Calculated properties

HfZr2WC4 (Cm), +1% uniaxial strain along [001], other dimensions held by PBEsol → mean distance to the nearest neighbour 2.247 Å, shortest distance from C to its first shell of neighbours 2.216 Å, longest distance from C to its first shell of neighbours 2.359 Å
AlIn₅NAs₅ (Pm) by r2SCAN → volume 24.8 Å³/atom
RuRhAl₂ (Fm3̄m) by SCAN → density of states within about 0.2 eV of the Fermi level 0.258 states/eV per atom, mean Fermi velocity 9.035 10⁵ m/s
IrPd3Si4 (Pm), +1.5% uniaxial strain along [001] by PBE → volume 15.0 Å³/atom
arsenic tritelluride, 2D form by r2SCAN → mean electron mass 0.14 m_e
tantala (Pbam), (010) in-plane biaxial strain of +2.4% by LDA → calculated band gap 2.83 eV; vs lab value: unstrained Ta2O5 (phase not stated): band gap = 4.2 eV (300 K)
InGaAlSb₃ (P3m1) by PBE → energy of formation -0.14 eV/atom
C40 tantalum disilicide by PBEsol → density of states within about 0.2 eV of the Fermi level 0.366 states/eV per atom
Sb₄S₃Te₃ (P2/m) by PBE+D3(BJ) → energy of formation -0.20 eV/atom
PbIn₂ZrO₆ (R32), pressurized to 3 GPa by r2SCAN → calculated band gap 2.29 eV
monoclinic aluminium niobate by PBEsol → volume 11.8 Å³/atom
TaPt₂Se₆ (C2/m) by rev-vdW-DF2 → density of states within about 0.2 eV of the Fermi level 0.474 states/eV per atom
LiOH (R3m), -1.5% uniaxial strain along [0001] by r2SCAN → volume 7.5 Å³/atom; vs lab value: unstrained LiOH (P4/nmm): volume = 9.08 Å³/atom (diffraction)
TaNb₃Co₈ (R3m), +1.6% [0001] uniaxial strain by PBE → mean transverse strain -0.397 %
Sr₂ZnS₃ (Pnma) by PBE → volume 24.0 Å³/atom
RuMo4 (I4/mmm) by MACE-MPA-0 (machine-learned potential) → volume 15.7 Å³/atom
Pb₂SSe (R3̄m), pressurized to 2 GPa by PBEsol (remark: without LO-TO splitting) → top optical phonon 197 cm-1
RbAu₃BrICl₂ (P4/mmm) by r2SCAN (remark: doubtful: it includes the strain energy of another functional's geometry) → energy of formation -0.34 eV/atom
Pt2Ni2GeSi3 (Pm), -1% biaxial strain in the (100) plane by PBE → longest distance from Pt to its first shell of neighbours 2.935 Å, strain normal to the (100) plane 0.930 %
B1 zirconium mononitride by PBEsol → energy of formation -1.97 eV/atom; vs lab value: formation enthalpy = -365.5 kJ/mol, or -1.894 eV/atom (298 K)
rutile SnO2 (P42/mnm), started as Pnnm by PBEsol → energy relative to the rutile structure 0.000 meV/atom
zinc blende ZnS by r2SCAN → density 4.162 g/cm³, mean distance to the nearest neighbour 2.329 Å, lattice constant a 5.378 Å, mean distance from the Zn site to its 4 nearest neighbours 2.329 Å; vs lab value: density = 4.088 g/cm³ (sphalerite, at STP), a = 5.42 Å (zinc blende, 300 K)
NaLi₃H₈N₄ (C2) by PBEsol → lowest optical phonon at the zone centre (negative if imaginary) -51.97 cm⁻¹
B2 VMn, strained +5.4% in shear between [001] and [110] by PBEsol → mean distance to the nearest neighbour 2.394 Å, shortest distance from Mn to its first shell of neighbours 2.394 Å, longest distance from Mn to its first shell of neighbours 2.519 Å
Al₂SeS (P6̄m2) by PBE+D3(BJ) → density 2.990 g/cm³, mean distance to the nearest neighbour 2.382 Å, lattice constant a 3.637 Å, lattice constant c 15.99 Å, mean distance from the Al site to its 4 nearest neighbours 2.428 Å
CuAu-ordered Ga₂PAs, +1.6% biaxial (001) strain at constant perpendicular cell length by PBE+D3 → mean electron mass 0.04 m_e
In₂Al₂As₃P (Pmm2) by PBEsol+D3(BJ) (remark: doubtful: it includes the strain energy of another functional's geometry) → energy relative to the Fmm2 order 0.317 meV/atom
Pb₃HfSn₂O₉ (P4/mmm), pressurized to 5 GPa by PBE → volume 13.7 Å³/atom
MgLa3 (Pm-3m) by PBEsol → density 5.779 g/cm³, mean distance to the nearest neighbour 3.552 Å, lattice constant a 5.023 Å, mean distance from the La site to its 12 nearest neighbours 3.552 Å
InGa₃Al₂Sb₆ (Cm) by HSE06@PBE → calculated smallest direct gap 0.672 eV
rock-salt SrS (Fm-3m), +3.6% biaxial strain in the (110) plane by PBE → calculated band gap 2.45 eV; vs lab value: unstrained SrS (Fm-3m): band gap = 4.1 eV
eta2-AlCu by PET-OMAD-S (machine-learned potential) → volume 13.6 Å³/atom; vs lab value: volume = 14.03 Å³/atom (diffraction)